Computed values

Ta3O7F (space group Cmmm) by DFT-PBE → a-axis length 6.505 Å, b-axis length 10.80 Å, c 3.875 Å, ρ 8.218 g cm⁻³, avg. NN distance r_NN 1.984 Å; vs experimental value: a = 6.478, b = 10.496, c = 3.907 Å (on the paper's own axes)
Ta3V7Ge6 (space group #189), biaxial ε_∥ = +4.5%, (10-10) plane by DFT-PBEsol → theoretical bandgap energy 0.0 eV